Calculated properties

| compound | symmetry | system | functional | remark | result | measured |
|---|---|---|---|---|---|---|
| Ni2InBi3 | P4_2/mcm | - | PET-OMat-S (machine-learned potential) | - | elastic stiffness constant C44 10.37 GPa; frequency of the highest optical mode at Γ in the computed cell 133.7 cm^-1; Hill-averaged Poisson ratio 0.385; polycrystalline longitudinal elastic wave velocity vl 3.137 km/s; aggregate shear-wave velocity VS 1.357 km/s; Debye temperature (elastic) 159.2 K | - |
| Y2S2Te | Immm | - | HSE06 | - | calculated bandgap energy 2.62 eV | - |
| Rh4Pt(101) surface | I4/m | 9.7 Å thick film | vdW-DF3-opt1 | - | electronic DOS in a window of about ±0.2 eV centered on the Fermi energy 1.610 states/eV per atom | - |
| Ca2La4As3N2 | I4/mmm | O_i^{×}, cell size N_atoms = 33 | r2SCAN | - | maximum displacement of a host atom from its unrelaxed position 0.504 Å | - |
| RhCo | C2/m | (001) surface, 12.9 Å film | r2SCAN | - | magnetization M 1.53 μB/atom | - |
| Cu | - | Mo_Cu, sublattice concentration 1/27 | OFR2 | doubtful | total magnetic moment per cell 1.839 Bohr magnetons | - |
| TaPd2 | Immm | - | r2SCAN | - | a-axis lattice constant 2.874 Å; lattice constant b 3.843 Å; lattice parameter c 8.439 Å | a = 2.896, b = 3.79, c = 8.397 Å (diffraction, on the paper's own axes) |
| Mn2TiS4 | C2/m | - | HSE06 | - | electronic DOS in a window of about ±0.2 eV centered on the Fermi energy 0.249 states/eV per atom; spin polarisation in the vicinity of the Fermi level 70.70 %; largest on-site spin moment 3.879 Bohr magnetons | - |